Computed values

cubic Y2O3, oxygen-site vacancy by the study of a defect in DD-RSH-CAM (on r2SCAN's structures) -> defect acceptor level above the VBM (DD-RSH-CAM) 6.43 eV, DD-RSH-CAM energy separation between the deepest defect level and the nearer of the VBM and CBM 2.98 eV, anion vacancy donor level below the conduction band minimum (DD-RSH-CAM) 1.90 eV
B2 OsSi by r2SCAN -> magnetic moment 0.00 μB per atom
Mo7MnGe8Si8 (space group I4mm) by r2SCAN -> highest magnetic moment on any atom 1.74 μB, magnetic polarization J 0.04 T, absolute spin polarisation at the Fermi level 19 %, min(E_non-FM) − EFM 31 meV per magnetic atom
SnGe9 (space group P2/c) by HSE06 -> computed bandgap 0.49 eV; vs measured: Ge0.9Sn0.1 (alloy, Fd-3m): smallest direct gap = 0.53 eV (film, 59 nm, 82 K, photovoltage spectroscopy)
Cs4Li4Cu2Ga2Se5S3(110) slab (space group P2) by r2SCAN -> specific surface energy 0.37 J m⁻²
Nb3Bi (space group Pm-3n) by r2SCAN -> volumetric mass density 10.54 g cm⁻³, decomposition energy (negative if stable) -5 meV/atom, atomization energy per atom 5.42 eV/atom, DOS at EF 0.31 per eV per atom
zircon-type ZrSiO4, interstitial silver by the study of a defect (r2SCAN, against HSE06's band edges) -> formation energy of the defect with the Fermi level at mid-gap, under growth conditions that favour it 4.99 eV, mid-gap formation enthalpy ΔHf of the Ag interstitial (Δμ_Ag = 0 relative to the element) 4.99 eV
Mg2Ir5BeB2 (space group P4/mbm) by r2SCAN -> volume per atom 12.2 Å^3/atom
Ni2SbTe2 (space group P63/mmc) by r2SCAN -> volume per atom 21.7 Å^3/atom; vs measured: volume = 20.75 Å³/atom (diffraction)
Tl2ThI6 (space group C2/c) by r2SCAN+rVV10 -> magnetic moment 0.00 μB per atom
D03 TaW3(331) slab by r2SCAN -> specific surface energy 3.66 J m⁻²
YBiSc2(BO3)4 (space group P1) by r2SCAN -> volume per atom 11.5 Å^3/atom
Mn2Co2Al (space group I4/mmm) by r2SCAN -> incompressibility 135 GPa
TaHg2Ga (space group P4/mmm) by r2SCAN -> G 42 GPa, Young's modulus 113 GPa
KIn3Cr2V2Cl12 (space group C2) by r2SCAN -> magnetic moment 0.00 μB per atom
BaPb2F6 (space group Immm) by r2SCAN+U -> volumetric mass density 6.79 g cm⁻³, decomposition energy (negative if stable) 4 meV/atom
Zr4Mn3Fe3Co2(01-12) slab (space group R-3m) by r2SCAN -> specific surface energy 2.18 J m⁻²
CuZn2AlP8 (space group P21/c) by r2SCAN+rVV10 -> magnetic moment 0.00 μB per atom
Sc8Si4S5 (space group C2/m) by r2SCAN -> E_f -1.42 eV/atom
CsVN2 (space group Fd-3m) by r2SCAN -> E_f -0.96 eV/atom
ZrGe (space group Cmcm) by r2SCAN+rVV10 -> E_f -0.89 eV/atom
Si2Te2SeS (space group C2) by r2SCAN+rVV10 -> volumetric mass density 4.03 g cm⁻³, decomposition energy (negative if stable) 49 meV/atom, atomization energy per atom 3.71 eV/atom
CdZn3O4 (space group Pmn21) by r2SCAN+rVV10 -> G 31 GPa, Young's modulus 88 GPa
Cu2MgGeO4 (space group Pc) by HSE06 -> computed bandgap 1.51 eV
Fe3Sn4(311) slab (space group C2/m) by r2SCAN -> work function φ 4.31 eV
BaAu (space group Cmcm), (010) surface by r2SCAN -> work function φ 2.13 eV
Ba2GaNbO6 (space group P-3m1), barium-site potassium by r2SCAN, against HSE06's band edges -> EC − ED 3.71 eV, deepest defect level measured from the nearest band edge 0.92 eV, dopant acceptor ionization energy EA − EV 0.92 eV
PtCd(111) slab (space group Pmma) by r2SCAN -> work function φ 4.58 eV
Cu2GeTe3 (space group Imm2) by r2SCAN -> volume per atom 26.8 Å^3/atom
La4Ni2ThTe8 (space group I-4) by r2SCAN+rVV10 -> incompressibility 56 GPa
VRuBe2 (space group I4/mmm) by r2SCAN -> volumetric mass density 6.48 g cm⁻³, atomization energy per atom 4.84 eV/atom, DOS at EF 0.41 per eV per atom
MgSiO3(100) slab (space group C2/m) by PBEsol -> specific surface energy 0.24 J m⁻²